First-principles data

Ba₂Mg₁₇ intermetallic in R3̄m, No. 166 | r²SCAN | cell volume per atom: 26.6 Å³/atom
Y₃Pt₅Cu₂ intermetallic in P4/mbm, No. 127 | r²SCAN | cell volume per atom: 17.9 Å³/atom
rock-salt BaTe | r²SCAN+rVV10 | cell volume per atom: 43.3 Å³/atom; vs measured: volume = 42.62 Å³/atom (diffraction)
BiIn8Ga16Al7O48 in C2 | r²SCANh | cell volume per atom: 11.2 Å³/atom
NaSrMnH₆ (sodium strontium manganese hydride) in F4̄3m, No. 216 | r²SCAN | cell volume per atom: 11.3 Å³/atom
alpha-Nb₂C in Pnma, No. 62 | LDA | cell volume per atom: 13.5 Å³/atom
Sc₄NiZn₃Ag₈F₂₈ in P1̄, No. 2 | r²SCAN | cell volume per atom: 13.8 Å³/atom
1T-TiS2 in P-3m1 | r²SCAN+rVV10 | cell volume per atom: 19.3 Å³/atom; vs measured: volume = 19.14 Å³/atom (diffraction)